ordered Sn0.5Ge0.5O [Pmn21, No. 31]; rev-vdW-DF2; volume 18.1 Å³/atom
CdHg2STe2 [P3m1]; PBEsol (remark: without LO-TO splitting); top optical phonon 259 cm-1
Ge1 Pt3 Si2 Ti3 [P-6, No. 174], constrained to the Ti3Co3GeSi2 lattice; r2SCAN; density of states within about 0.2 eV of the Fermi level 0.477 states/eV per atom
Al1 O3 Ti1 [R3c, No. 161]; MACE-MPA-0 (machine-learned potential); volume 9.6 Å³/atom
Cs2YAgCl6 [Fm-3m], +1% biaxial strain in the (001) plane; PET-OMAD-S (machine-learned potential); energy relative to the unstrained cell 0.772 meV/atom; mean in-plane stress, positive in tension 0.404 GPa
ordered Hf0.5Ti0.5O2 [I-4m2, No. 119], +0.75% shear deformation between [110] and [001]; PBE (remark: doubtful: the cells may differ in a second way, such as a distortion that only some of them made, so their differences needn't come from the stated change); static permittivity 45.8; vs lab value: unstrained Hf0.5Ti0.5O2 (phase not stated): static permittivity = 34.6 (ceramic, furnace-cooled (low) form)
B1 TaC, -1% equibiaxial strain in (001); PET-OMat-S (machine-learned potential); volume 11.1 Å³/atom; vs lab value: unstrained TaC (Fm-3m): volume = 11.04 Å³/atom (diffraction)
Au4 Cu5 Sn3 [P3m1, No. 156]; PBEsol; calculated band gap 0.00 eV
Ca4Fe2O7 [Cmce]; PBE+U; lattice constant a 12.79 Å; lattice constant b 5.293 Å; lattice constant c 9.970 Å
Fe1 Ni3 [Pmmn, No. 59]; PBE (remark: doubtful: it includes the strain energy of another functional's geometry); energy relative to the R-3m structure -60.90 meV/atom
Mo4 S1 Se1 Te6 [Pm, No. 6], uniaxial strain ε = +1% along [010]; PBE+D3(BJ); volume 22.7 Å³/atom
Al1 As1 In1 Sb1 [P3m1, No. 156]; PET-MAD-S 1.6 (machine-learned potential); volume 28.9 Å³/atom
body-centered cubic V; r2SCAN; bulk modulus 194 GPa; vs lab value: bulk modulus = 161.9 GPa (bcc)
O6 Si2 Ti1 [C222, No. 21]; SCAN; calculated smallest direct gap 4.772 eV
Sc6GaN7 [Immm]; PBE; density 4.585 g/cm³; mean distance to the nearest neighbour 2.230 Å; lattice constant a 3.175 Å; lattice constant b 4.513 Å; lattice constant c 22.12 Å; mean distance from the Ga site to its 6 nearest neighbours 2.218 Å
Ga1 In1 N3 Y1 [C2/m, No. 12]; PET-OMat-S (machine-learned potential); energy of formation -0.44 eV/atom